GFN1-xTB (tight binding) gives ordered Sn0.5Si2Ge1.5C (Cm, No. 8) (-2% strain applied along the [001] axis) a V/N of 17.5 Å³/atom.
HSE06@PBE predicts that HfO2 (P42/nmc) (+3% uniaxial strain along [001]) has a calculated band gap E_g of 6.53 eV. Measurements on unstrained HfO2 (phase not stated) find a band gap of 6.0 eV.
GGA-PBE gives NaMnF3 (Pm-3m, No. 221) (remark: not the ground state) a lowest optical phonon frequency at Γ (imaginary shown as negative) of -105.8 cm-1.
GGA-PBEsol gives CrNiTe2 (P-3m1, No. 164) a length of lattice vector a of 3.944 angstrom, a cell length c of 5.616 angstrom, a ρ of 8.033 g/cm^3, an avg. NN distance r_NN of 2.663 angstrom, a smallest first-neighbour distance of chromium of 2.700 angstrom and a maximum first-shell Cr–neighbour separation r_max of 2.808 angstrom.
optB88-vdW predicts that YTaCu2Si4 (P4mm, No. 99) has a V/N of 16.2 Å³/atom.
PET-OMAD-S (machine-learned potential) predicts that ordered Hf0.75Ti0.25C (Pmmm, No. 47) (-1% biaxial strain parallel to (001)) has a V/N of 11.6 Å³/atom.
revPBE predicts that W2PtAl5 (P4/mmm, No. 123) has a calculated band gap E_g of 0.00 eV.
GGA-PBEsol predicts that Mn3O4 (Fdd2, No. 43) (remark: doubtful) has a m_h* (harmonic average over directions) of 3.370 m0.
HSE06@PBE gives BaCd2P2 (P-3m1, No. 164) a calculated smallest direct gap of 1.361 eV. When BaCd2P2 (P-3m1) is measured, the band gap is 1.46 eV (powder, photoluminescence).
GGA-PBEsol gives Nb3Mo3PtAl (Pmm2) (-1% uniaxial strain along [100]) a calculated band gap E_g of 0.00 eV.
HSE06@PBE gives a 2D sheet of GeSe (uniaxial strain ε_yy = +1.6%, y in-plane and ⊥ shortest lattice vector) a calculated band gap E_g of 2.89 eV.
PET-MAD-S 1.6 (machine-learned potential) predicts that Zr4VC5 (R-3m) (-1.5% biaxial strain in the (0001) plane) has a V/N of 12.0 Å³/atom.
PET-MAD-S 1.6 (machine-learned potential) predicts that zinc-blende GaN has a B_0 of 189 GPa. Measurements on GaN (hexagonal, P63mc) find a bulk modulus of 188 GPa.
MEAM (force field) gives hcp Fe (P6_3/mmc, No. 194) (+1.5% biaxial strain parallel to (0001)) a V/N of 12.0 Å³/atom. In the lab, unstrained Fe (Im-3m) shows a volume of 11.76 Å³/atom (298 K, diffraction).
PET-OMat-S (machine-learned potential) predicts that diamond-cubic Ge (Fd-3m, No. 227) has a V/N of 24.0 Å³/atom. Experimentally, it has a volume of 22.64 Å³/atom (298 K, diffraction).
GGA-PBEsol predicts that GdCuPb (P6_3/mmc, No. 194) has a calculated band gap E_g of 0.00 eV.